SrMgZnCuSi2 (C2/m) was studied in HSE06, where its N(E) within ~0.4 eV of E_F equals 0.313 states/eV per atom and its excess enthalpy over a mechanical mixture of P3̄m1 SrMgZn₂Si₂ and P3̄m1 SrMgCu₂Si₂ equals 4.900 meV/atom.

The (100) surface plane of CsGaBr₄ (cesium tetrabromogallate) (No. 62) (18.2 Å thick film) was studied in HSE12, where its electron affinity χ equals 2.39 eV.

Within SCAN+rVV10, Bi₂TeSe₂ (No. 8) is found to have a calculated bandgap of 0.23 eV. When Bi2TeSe2 (alloy, R-3m) is measured, the band gap is 0.25 eV (ARPES at 10-80 K).

RbCrS2O8 (P-3) was studied in HSE06, where its calculated largest E_g near the Fermi energy equals 5.036 eV, its calculated electronic gap between occupied and empty levels equals 5.036 eV and its max. atomic spin moment m_s equals 2.603 μ_B.

Within PBEsol, Cd substituting for Sb (Cd_Sb) in Zr₁₀AlSnSb₄ (No. 97) (Cd doping level: 25%) is found to have a N(E) within ~0.4 eV of E_F of 0.858 states/eV per atom.

Within r2SCAN, P substituting for N (P_N) (site 1 of 3) in Zn₂SnGeN₄ (No. 31) (1 out of 16) is found to have a calculated largest E_g near the Fermi energy of 0.582 eV and a calculated electronic gap between occupied and empty levels of 0.582 eV.

The (110) surface plane of Ti₃Ni₂ (No. 123) (4.2 Å thick film) was studied in PET-MAD-S 1.6 (machine-learned potential), where its surface energy per unit area equals 1.81 J/m^2.

KNa2YCl6 (R-3) was studied in TM, where its formation energy equals -2.15 eV atom⁻¹.